Simulation summary

According to r2SCAN, the (11-20) surface of Ba2SrCa (space group R3m) (6.2 Å film) has a computed bandgap of 0.00 eV.

According to r²SCAN0, CdAl4As4S (space group Cm) has a computed bandgap of 3.16 eV.

According to HSE06, MgSc2Mn (space group P4/mmm) has a computed bandgap of 0.00 eV.

At the BEEF-vdW level, the (010) ordered Mg0.4Cd0.6Se0.4Te0.6 surface (space group Cm) (4.5 Å film) shows a computed bandgap of 2.28 eV.

According to HISS, the (100) surface of MgCd2S2Se (space group Imm2) (8.3 Å film) has a computed bandgap of 3.40 eV.

According to HSE06, the (010) LiO3 surface (space group Imm2) (9.9 Å film) has a computed bandgap of 0.00 eV.

At the r2SCAN level, Ir2PtAl3 (space group P4/mmm) shows a computed bandgap of 0.00 eV.

At the HSE06 level, the (010) Sc5SnTe5 surface (space group C2/m) (8.7 Å film) shows a computed bandgap of 0.00 eV.

According to mTASK, a two-dimensional crystal of BiTeSe4 (space group P2/m) (4 layers) has a computed bandgap of 0.00 eV.

At the PBEsol level, a slab model of the (100) surface of YScGa (about 8 Å thick (on the ordered crystal's own axes)) shows a computed bandgap of 0.00 eV.

According to HSEsol, TiNiAl5 (space group Cm) has a computed bandgap of 0.00 eV.

According to LAK, Nb6AlGa (space group Pm-3) has a computed bandgap of 0.00 eV.

At the v2-sregTM level, a (110) film of TiPt (about 8 Å thick, with Au for the outermost Pt) shows a computed bandgap of 0.00 eV.

At the HSE06 level, a slab model of the (10-11) surface of Fe3SnGe (about 8 Å thick (on the ordered crystal's own axes), with Ru for the outermost Fe) shows a computed bandgap of 0.00 eV.

According to r2SCAN, the (10-10) Sc4Au3Ge surface (space group R-3m) (4.1 Å film) has a computed bandgap of 0.00 eV.

According to HSE06, the (010) TiNb2Mo3 surface (space group Cmm2) (11.3 Å film) has a computed bandgap of 0.00 eV.

According to PBEsol, the (10-10) YPd2Sb surface (space group P63/mmc) (11.7 Å film) has a computed bandgap of 0.00 eV.

According to HSE06, CdZnSiO4 (space group P2/m) has a computed bandgap of 3.17 eV.

At the AM05 level, the (010) surface of HfZr2TiN4 (space group C2/m) (6.3 Å film) shows a computed bandgap of 0.00 eV.

According to HSE06, the (100) surface of BaPdO3 (space group C2/m) (14.6 Å film) has a computed bandgap of 3.25 eV.

At the PBEsol level, the (11-20) Sc4Ag2ZnGa surface (space group R-3m) (4.7 Å film) shows a computed bandgap of 0.00 eV.

Measurements on In0.75Ga0.25As (alloy, F-43m) find a band gap of 0.57 eV (12 K, band-to-band photoluminescence peak). According to HISS+SOC, ordered In0.75Ga0.25As (space group P3m1) has a computed bandgap of 0.47 eV.

In the lab, AgGaO2 (R-3m) shows an optical gap of 2.38 eV (optical onset). At the r2SCAN level, AgGaO2 (space group I-42d) shows a computed bandgap of 0.37 eV.

At the r2SCAN level, the (010) Ti6RuCu5 surface (space group Cmm2) (6.5 Å film) shows a computed bandgap of 0.00 eV.

At the r2SCAN level, ScAsO4 (space group P21/c) (remark: doubtful: two programs disagree under PBEsol) shows a computed bandgap of 2.58 eV.

According to vdW-DF3-opt2, the (10-10) rhombohedral BaBiO3 surface (7.1 Å film) has a computed bandgap of 1.02 eV.

At the HSE06 level, the (110) Y4CuIn surface (space group P21/m) (8.3 Å film) shows a computed bandgap of 0.00 eV.

At the rev-vdW-DF2 level, the (001) LiAlH4 surface (space group I41/a) (5.2 Å film) shows a computed bandgap of 4.54 eV.

At the BEEF-vdW level, a (100) film of Cr5Mn (about 13 Å thick ({100} on the underlying cubic axes), with Mo for the outermost Cr) shows a computed bandgap of 0.00 eV.

At the HSE06 level, the (010) Y6Rh5Pd surface (space group Cmmm) (7.2 Å film) shows a computed bandgap of 0.00 eV.

At the HSE06 level, a slab model of the (010) surface of BaZnP (about 12 Å thick (on the ordered crystal's own axes), with Hg for the outermost Zn) shows a computed bandgap of 0.67 eV.

According to r²SCAN+SOC, Hf10Ga6C (space group P-31m) has a computed bandgap of 0.00 eV.